How well do first-principles methods describe RbC2N3 (P21/c)?

### Volume
| source | value | notes |
|---|---|---|
| DFT-r2SCAN | 16.88 Å³/atom | calculated |
| lab | 16.72 Å³/atom | diffraction |